Computed values

crystal; space group; system; measured; functional; remark; result
GaS; R3̄m, rhombohedral; nanosheet, layer count 2; GaS (P63/mmc): ionisation energy 6.5 eV; r²SCAN+D3(BJ); -; ionization potential 6.17 eV
ordered Ga₀.₈Al₀.₂As; R3m, rhombohedral; point defect Ga_Al⁰, 40-atom supercell, elemental reference states; -; SevenNet-l3i5 (machine-learned potential); -; defect formation energy 0.31 eV
ordered Hf₀.₇₅Ti₀.₂₅O₂; I4̄2m, tetragonal; point defect V_Hf⁰ (4-fold site), 24-atom supercell, elemental reference states; -; DFT-LDA; -; defect formation energy 17.80 eV
Sr₂HfSnO₆; I4/m, tetragonal; (100) slab, 8.7 Å thick; -; DFT (PBEsol); doubtful: it includes the strain energy of another functional's geometry; surface energy 1.35 J/m²
SnSSe; P3m1, trigonal; point defect V_Se⁰ (site 1 of 4), 36-atom supercell, elemental reference states; -; vdW-DF; doubtful: it includes the strain energy of another functional's geometry; defect formation energy 0.75 eV
CdZnAl4O8; F-43m; neutral Al vacancy, 28-atom cell; -; r2SCAN meta-GGA; -; "mean outward shift of the defect site's first shell of neighbours 0.220 Å; largest shift of a host atom 0.293 Å"
RhCo₄; I4/m, tetragonal; (110) slab, 4.0 Å thick; -; r2SCAN meta-GGA; -; work function 4.21 eV
HgO; P3₂21, trigonal; point defect V_O⁰, (0001) biaxial strain ε = -0.75%, 24-atom cell, Hg-rich limit; -; revPBE+D3(BJ); doubtful: it includes the strain energy of another functional's geometry; defect formation energy 0.50 eV
hexagonal InGaO3; P63/mmc; (10-10) surface, 11.4 Å film; -; DFT-LDA; -; ionization potential 6.30 eV
ZrCl₃; P6₃/mcm, hexagonal; point defect V_Cl⁰, 24-atom cell, Cl-rich growth conditions; -; r²SCAN+D3(BJ); -; defect formation energy 4.58 eV
WPtPd; Imm2, orthorhombic; (100) slab, 4.1 Å thick; -; EAM (force field); -; surface energy 2.39 J/m²
In4BrCl3; Cm; -; -; revTPSS; doubtful: it includes the strain energy of another functional's geometry; energy of formation -0.73 eV per atom
PtSn₄; Ccce, orthorhombic; (110) slab, 5.6 Å thick; PtSn4 (orthorhombic PtSn4, Ccce): work function 4.7 eV (film, (010) face, photoemission secondary electron cut-off); r²SCAN+rVV10; -; work function 4.52 eV
Cd8Zn3HgS2Se10; P1; -; -; r2SCAN meta-GGA; doubtful: it includes the strain energy of another functional's geometry; energy of formation -0.74 eV per atom
AlSb; Cmcm; neutral Sb-on-Al antisite, 32-atom cell; -; DFT (PBEsol); -; "mean outward shift of the defect site's first shell of neighbours 0.120 Å; largest shift of a host atom 0.179 Å"
orthorhombic CsPbBr₃; -; (010) slab, 9.1 Å thick; -; PET-MAD-S 1.6 (machine-learned potential); -; surface energy 0.19 J/m²
γ-TiCu; P4/nmm; (110) surface, 6.6 Å film; -; DFT (PBE); -; density of states within about 0.2 eV of the Fermi level 0.998 states/eV per atom
NaZnAs; P4/nmm; neutral O interstitial, 24-atom cell, from the pure elements; -; r2SCAN meta-GGA; -; defect formation energy -1.55 eV
β-Ga₂O₃; -; (100) slab, 18.2 Å thick; bulk Ga2O3 (β, C2/m): optical gap 4.7 eV (single crystal, (100) face, UV transmission); revPBE+D3(BJ); -; theoretical band gap 2.06 eV
tetragonal PdO; -; -; volume 12.23 Å³/atom (diffraction); DFT-LDA; -; volume 12.0 Å³ per atom
Co₂TiSnO₆; R3, rhombohedral; -; -; DFT (PBEsol); -; "density of states within about 0.4 eV of the Fermi level 0.547 states/eV per atom; spin polarisation near the Fermi level -98.42 %; largest spin moment on one atom 2.512 μB; energy of mixing from CoTiO3 and CoSnO3 in the R-3 structure 29.15 meV/atom"
ordered Mg₀.₈₇₅Zn₀.₁₂₅S; Cmmm, orthorhombic; -; -; r2SCAN meta-GGA; -; "lattice constant a 7.334 Å; lattice constant b 10.37 Å; lattice constant c 7.341 Å"
Fe₃Co₂Ni; P4/mmm, tetragonal; -; -; PW91; -; "density of states within about 0.4 eV of the Fermi level 0.930 states/eV per atom; spin polarisation near the Fermi level -67.72 %; largest spin moment on one atom 2.858 μB"
marcasite-type FeSe₂; Pnnm, orthorhombic; point defect Mn_Fe, 1/8 substitution; -; MACE-MPA-0+D3(BJ) (machine-learned potential); -; substitution energy 0.26 eV
ordered GaP₀.₅As₀.₅; -; slab cut parallel to the (100) plane, film thickness ca. 8 Å, Miller–Bravais indices {11-20} in the underlying hexagonal lattice; -; revPBE; -; theoretical band gap 1.65 eV
ordered Ga₀.₆Al₀.₄Sb; R3m, rhombohedral; (112̄0) slab, 4.3 Å thick; -; DFT (PBEsol); -; surface energy 0.49 J/m²
SnGeSi2O8; Immm; -; -; r²SCAN+D3(BJ); doubtful: it includes the strain energy of another functional's geometry; energy of mixing from GeSiO4 and SnSiO4 in the Cmmm structure 23.42 meV/atom
Ga₂AlAs₃; Imm2, orthorhombic; point defect In_Ga, 1/10 substitution; -; DFT (PBEsol); -; "lattice constant a 4.041 Å; lattice constant b 12.12 Å; lattice constant c 5.710 Å; mean distance from the doped site to its 4 nearest neighbours 2.600 Å; change in volume per atom 1.312 %"
Ag2Na2Cl3Br; Pmm2; neutral Cl-on-Br antisite, under +2.4% of biaxial strain in the (001) plane (on the ordered crystal's own axes), 32-atom cell, from the pure elements; -; DFT-LDA; doubtful: it includes the strain energy of another functional's geometry; defect formation energy -0.05 eV
InGa₂As₃; Imm2, orthorhombic; -; -; DFT (PBEsol); -; energy of formation -0.26 eV per atom
tetragonal MoSi₂; -; (001) slab, 3.9 Å thick; -; WC+SOC; -; density of states within about 0.2 eV of the Fermi level 1.133 states/eV per atom
ordered NbAs₀.₂₅P₀.₇₅; C2, monoclinic; point defect As_Nb⁰ (site 2 of 3), 32-atom supercell, elemental reference states; -; MACE-MPA-0 (machine-learned potential); -; defect formation energy 3.09 eV